* Sr2Pd12Ga7 (10-10) in P-6, No. 174: DFT (r2SCAN) surface energy 1.14 J/m²
* delta-HfN: DFT (r2SCAN) volume 11.5 Å³ per atom [measured: volume 11.53 Å³/atom (diffraction)]
* Cu2InGaS4 in I-4, No. 82: DFT (r2SCAN) net moment 0.00 μB per atom
* La2URu2 in C2/c, No. 15: DFT (r2SCAN) density 9.50 g/cm³, energy above competing phases 4 meV/atom, cohesive energy 5.56 eV/atom, states at Fermi level 1.00 per eV per atom
* CaAgF4 in I4/mcm: DFT (r2SCAN) elongation of the equilibrium shape 1.2, flatness of the equilibrium shape 1, share of the equilibrium shape on its main form of face 75 %, mean surface energy of the equilibrium shape 0.56 J/m², formation energy of a 5 nm particle -2.734 eV per atom, sphericity of the equilibrium shape 0.90
* RbAsCl4 in P2_1/c, No. 14: r2SCAN+rVV10 elongation of the equilibrium shape 1.231, flatness of the equilibrium shape 1.12, share of the equilibrium shape on its main form of face 25 %, mean surface energy of the equilibrium shape 0.16 J/m², formation energy of a 5 nm particle -1.318 eV per atom, sphericity of the equilibrium shape 0.93
* Cs3BAs2 in C2/c, (010) surface: DFT (r2SCAN) surface energy 0.19 J/m²
* Y4SbTe3 in Cmmm, (010) surface: DFT (r2SCAN) surface energy 0.44 J/m²